When HfZr2Nb2N5 (R3m) is calculated with MACE-MPA-0 (machine-learned potential), the bulk modulus is 279 GPa. We ran PBE+D3(BJ) on S3 Sn1 Zn1 (No. 161) and found that its energy relative to the P3m1 structure is 6.16 meV/atom. We ran CHGNet 0.3.0 (machine-learned potential) on LiCrS2 (P-3m1) (remark: not the ground state) and found that its volume is 16 Å³ per atom. As measured, LiCrS2 (P-3m1) has a volume of 15.57 Å³/atom (diffraction). We ran GFN1-xTB (tight binding) on Mo1 S8 Sn1 W2 (No. 187) (remark: doubtful: it relaxed to a cell whose proportions differ from the given one's by over 8%; without LO-TO splitting) and found that its highest zone-center phonon frequency is 431 cm⁻¹. When Ca1 Fe2 O4 (No. 141) is calculated with PBEsol, the largest spin moment on one atom is 3.560 μB. Measurements on Ca1 Fe2 O4 (Pnma) find an ordered moment of 4 μB (for Fe, 4.2 K). When SnSi4C5 (P3m1) (+1.5% uniaxial strain along [11-20]) is calculated with PET-OMAD-S+D3(BJ) (machine-learned potential), the volume is 11 Å³ per atom. We ran AM05 on B2 LiAu (under biaxial strain of +2% in the (111) plane) and found that its volume is 15 Å³ per atom. When Se2 V1 (No. 164) is calculated with PBE+D2 (remark: not the ground state), the density of states within about 0.2 eV of the Fermi level is 0.639 states/eV per atom, the mean Fermi velocity is 3.374 10⁵ m/s, the spin polarisation near the Fermi level is -0.33 % and the largest spin moment on one atom is 0.461 μB.